Simulation summary

Compound, Symmetry, System, Functional, Remark, Result, measured
NaN3, I-4m2, -, HSE06, -, calculated minimum vertical gap between the valence and conduction bands 5.58 eV, -
Mg3Pt3ZnGe3, P3m1, -, "r²SCAN, from the optical spectrum", -, free-carrier plasma frequency ω_p 4.97 eV, -
Li2(OH)F, I4mm, -, r²SCAN+rVV10, -, V/N 10.7 Å³/atom, -
HfH2Br2, P-3m1, -, optB86b-vdW, -, heat of formation -0.77 eV/atom, -
MgMoF6, R-3, -, r²SCAN+U, the magnetic order is undecided, largest site-resolved magnetic moment 1.13 Bohr magnetons; magnetization 0.22 T; FM stabilisation energy against the most favourable competing order 0.0 meV per magnetic atom, -
UTiNb2O10, Fddd, -, r2SCAN, -, net magnetization 0.00 μ_B/atom, -
BaSrBe4P4, P4/mmm, temperature: 300, Boltzmann equation in PET-OMAD (on a structure that the potential relaxed and DFT didn't), -, "directionally averaged lattice contribution to the thermal conductivity at room temperature (MLFF + BTE) 4.50 W/m·K; largest principal value of the lattice thermal conductivity tensor at room temperature (machine learning interatomic potential, phonon BTE) 5.90 W/m·K; average isotopically pure lattice thermal conductivity at room temperature (BTE, machine-learning potential) 4.50 W/m·K; MLIP-predicted mean relative line width of the phonon modes at room temperature from the Peierls-Boltzmann equation 2.6 %; MLIP-BTE mean free path Λ_50 at 50% thermal conductivity accumulation at room temperature 5.7 nm", -
LuPdAs, P63mc, -, r2SCAN, -, V/N 18.9 Å³/atom, -
KBaNbO4, Pnma, -, r2SCAN, -, density ρ 4.18 g/cc; signed distance to the hull of all other phases (positive above) 8 meV/atom; cohesion energy 5.83 eV/atom, -
YAu3F6, P-31m, -, "r²SCAN, with polar phonons by Feynman's polaron", -, effective mass of the large electron polaron 1.634 m_e; large-polaron mass m_pol (holes) 1.781 m_e, -
InGaS3, R3m, -, r²SCAN+rVV10, -, "m*_DOS,e 0.21 m_e; m*_e along the lightest axis 0.18 m_e; heaviest principal electron mass 0.33 m_e; energy separation to the next conduction band at the CBM 2.18 eV; density of states effective mass of holes m_dh 7.30 m_e; smallest principal effective mass of holes 1.15 m_e", -
double perovskite Ba2MgUO6, -, -, HSE06, -, calculated E_g 3.94 eV, -
K2Se3, Cmc21, -, an optimally tuned hybrid (PBE-based), -, SR exact-exchange weight from optimal tuning 36.4 %; Wannier spread Ω of the orbital used for tuning 4.41 Å², -
SrAc2Te7, Cmmm, -, r²SCAN+rVV10, -, net magnetization 0.00 μ_B/atom, -
MgNiSi, Pnma, -, r2SCAN, -, heat of formation -0.43 eV/atom, -
ScTiB2Cl2, P3m1, "wavelength: 633, thickness: 10", PBEsol, -, chroma √(a*² + b*²) 4; α_sol (flat surface) 60 %; light transmittance τ_v of a layer of thickness 10 nm under daylight illumination 41 %; bandwidth of hyperbolic dispersion 0.26 eV; polarization-dependent reflectance difference (633 nm) 2 points, -
MgRu2Al2, I4/mmm, -, r2SCAN, -, net magnetization 0.00 μ_B/atom, -
Ba5Tl5Pb, P-6m2, -, r2SCAN, -, V/N 37.8 Å³/atom, -
IBrCl, P21/c, -, rev-vdW-DF2, -, V/N 33.8 Å³/atom, -
Sc(SCN)Cl2, P-1, -, r²SCAN+D4, -, net magnetization 0.00 μ_B/atom, -
Na4In2PbSn, Pmmm, -, "r²SCAN+rVV10, for the best-conducting or the mean polarisation", -, lowest plasmon energy for the most conductive or the average polarisation 11.34 eV, -
Cs2InF5, Cmmm, -, r2SCAN, -, high-frequency dielectric constant ε_∞ 2.19; lowest Γ-point optical vibrational wavenumber 23 1/cm; highest Γ-point phonon frequency including LO–TO splitting 564 1/cm, -
KAsS2, Cc, -, r2SCAN, -, ε(0) 10.4, -
cubic K2Sn2O3, -, -, "r²SCAN, of the electrons alone, at long wavelengths", -, RI 2.143; birefringence magnitude 0.000, -
LiN3, C2/m, -, r2SCAN, -, heat of formation -0.16 eV/atom, -
Tm2PtO2Se2Cl2, P-3m1, "temperature: 300, mass of: O, mass: 300.0", "Boltzmann equation in r²SCAN+rVV10, with O's mass set to 300", -, "average lattice thermal conductivity at room temperature (BTE, r2SCAN) with the atomic mass of one element changed 21.78 W/m·K; largest eigenvalue of κ_lat (r2SCAN, phonon BTE, T = 300 K, one element's mass altered) 32.42 W/m·K; minimum over directions of the lattice thermal conductivity κ_l at room temperature from r2SCAN Boltzmann transport with mass substitution on one element 0.49 W/m·K; lattice thermal conductivity anisotropy κ_max/κ_min at room temperature with one element's mass changed (BTE, r2SCAN) 65.51; mean phonon thermal conductivity of the isotopically pure crystal at room temperature from the Boltzmann transport equation in r2SCAN, with the mass of one element altered 22.81 W/m·K; mean relative phonon linewidth at room temperature (BTE, r2SCAN, one element's mass changed) 0.9 %", -
Rb3AuO, P63/mmc, -, r²SCAN+rVV10, -, density ρ 4.95 g/cc; cohesion energy 2.59 eV/atom, -
BaIn3Sn, I4mm, "wavelength: 250, thickness: 10", PBEsol, -, CIELAB b* -1; chroma √(a*² + b*²) 2; α_sol (flat surface) 34 %; light transmittance τ_v of a layer of thickness 10 nm under daylight illumination 16 %; bandwidth of hyperbolic dispersion 0.00 eV; polarization-dependent reflectance difference (250 nm) 2 points, -
TbNi2H6, P4/mmm, -, r2SCAN, -, V/N 8.6 Å³/atom, -
Ac2Ir2I, P63/mmc, -, r²SCAN+rVV10, -, net magnetization 0.00 μ_B/atom, -
cubic perovskite CsHgF3, -, -, r2SCAN, -, heat of formation -2.20 eV/atom, -
Ca2PtGe3, P6/mmm, -, r2SCAN, -, V/N 21.8 Å³/atom, volume 21.75 Å³/atom (diffraction)